orthorhombic TiTaSi4 (F222, No. 22) / DFT-LDA / volume: 13.8 Å³/atom
cubic TiO2 (Fd-3m, No. 227), biaxial ε∥ = -2.4%, (001) plane / Buckingham (force field) / volume: 25.3 Å³/atom; vs experimental value: unstrained TiO2 (P42/mnm): volume = 10.41 Å³/atom (diffraction)
SnSi2O6 (C2), -0.8% biaxial strain in the (001) plane / DFT (PBE) / volume: 14.7 Å³/atom
2H-SnS2 (P-3m1, No. 164), biaxial ε∥ = -1.6%, (0001) plane / PET-OMat-S+D3(BJ) (machine-learned potential) / volume: 22.2 Å³/atom
rhombohedral ZrVC2 (R-3m, No. 166), under uniaxial strain of -2.4% in the [11-20] direction / DFT-LDA / volume: 10.4 Å³/atom
monoclinic SnGe3Si2N8 (Pm, No. 6), under uniaxial strain of -1.5% in the [100] direction / DFT (PBEsol) / volume: 12.1 Å³/atom
WMoCSi (P3m1), +1% biaxial strain in the (0001) plane / PET-MAD-S 1.6 (machine-learned potential) / volume: 12.6 Å³/atom
tetragonal Ba2TiSnO6 (P4/mmm, No. 123) / DFT (PBE) / volume: 13.8 Å³/atom
CoNiSi2As2 (R3m) / DFT (PBE) / volume: 14.9 Å³/atom
Cd2SeTe (P4/mmm) / DFT (PBEsol) / volume: 24.8 Å³/atom
monoclinic Zr2NbCN2 (Pm, No. 6) / DFT (PBEsol) / volume: 12.5 Å³/atom
half-Heusler DyPtBi / DFT (PBE) (remark: not the ground state) / volume: 26.0 Å³/atom